ordered ZnS$_{0.5}$Te$_{0.5}$ [R3m, rhombohedral], +1.5% uniaxial strain along [0001]
functional: DFT-PBE
mean transverse strain: -0.349 %

zinc-blende Si$_{0.5}$Sn$_{0.5}$, -1% uniaxial strain along [111]
functional: PET-OMat-S (machine-learned potential)
volume: 27.8 Å³ per atom

Ca$_2$In$_2$O$_5$ [C2/c, monoclinic]
functional: SevenNet-l3i5 (machine-learned potential)
formation energy: -2.04 eV per atom

TiPd$_4$Te$_6$Se$_4$ [P3m1, trigonal]
functional: rev-vdW-DF2
lattice constant a: 3.899 Å
lattice constant c: 26.57 Å
density: 7.382 g/cm³
mean distance to the nearest neighbour: 2.655 Å

MnZn [Pm-3m], +2% biaxial strain in the (110) plane
functional: DFT-PBEsol
volume: 13.1 Å³ per atom
lab value: unstrained MnZn (Pm-3m): volume 14.47 Å³/atom (diffraction)

Ag$_3$Ni$_3$Sn$_2$ [P-4m2, tetragonal]
functional: MACE-MPA-0 (machine-learned potential)
remark: without LO-TO splitting
highest zone-center phonon frequency: 179 cm⁻¹

NaLiTaVO$_6$ [R3, rhombohedral], -1.2% biaxial strain in the (11-20) plane
functional: DFT (LDA)
lattice constant c: 13.19 Å
density: 5.887 g/cm³
mean distance to the nearest neighbour: 1.870 Å
shortest distance from V to its first shell of neighbours: 1.728 Å
longest distance from V to its first shell of neighbours: 1.756 Å
strain normal to the (11-20) plane: 1.014 %

Mn8CN [Fm-3m]
functional: MACE-MPA-0 (machine-learned potential)
formation energy: -0.14 eV per atom

ordered Ge$_{0.2}$Si$_{0.8}$C [I-4m2, tetragonal], +2.4% uniaxial strain along [110]
functional: DFT-PBEsol
volume: 10.8 Å³ per atom

Ba3Ti2SnO9 [Cmmm], -2% biaxial strain in the (001) plane
functional: DFT-PBE
remark: doubtful
hole mass (harmonic mean over directions): 1.155 m_e

Re1 S2 Te2 V1 [P-6m2, hexagonal]
functional: PBE+D3(BJ)
density of states within about 0.2 eV of the Fermi level: 0.543 states/eV per atom

AgBiSeTe [R3m], +2.4% biaxial strain in the (11-20) plane
functional: rSCAN
calculated smallest direct gap: 0.979 eV